Computed values

Crystal, Space group, System, lab value, Theory, Remark, Result
Cd2Zn3Ga3, R32, +2% biaxial strain in the (0001) plane, -, r²SCAN+D3(BJ), -, calculated band gap 0.00 eV
Cr5Ge3C, No. 193, -, -, PET-OMat-S (machine-learned potential), -, shear modulus (Hill average) 92.99 GPa; Young's modulus (Hill average) 230.6 GPa; elastic constant C11 286.5 GPa; elastic constant C12 109.6 GPa; elastic constant C13 73.81 GPa; elastic constant C33 249.5 GPa
SnAg2MgS4, No. 111, -, -, PET-OMAD-S (machine-learned potential), -, volume 23.2 Å³/atom
C10H8Br2Cl2N2Pd, No. 2, under 2 GPa pressure, "C10H8Br2Cl2N2Pd (P-1) at ambient pressure: volume = 14.00 Å³/atom (150 K, diffraction)", r²SCAN+D3(BJ)-ATM, -, volume 12.0 Å³/atom
Ni3PtSi4, No. 36, [100]–[010] shear strain: +2.25%, -, r2SCAN, -, density of states within about 0.4 eV of the Fermi level 0.276 states/eV per atom; energy relative to the unstrained cell 2.274 meV/atom; shear stress 2.552 GPa
HgPtF6, No. 148, "uniaxially strained by +1.6% along [0001], zero transverse strain", -, DD-RSH-CAM, -, calculated band gap 6.05 eV
In4PSb3, I-42m, -, -, AM05, -, bulk modulus 46 GPa
BN, No. 187, uniaxially strained by +3% along [1-100], -, GFN1-xTB (tight binding), doubtful, mean electron effective mass 1.31 m_e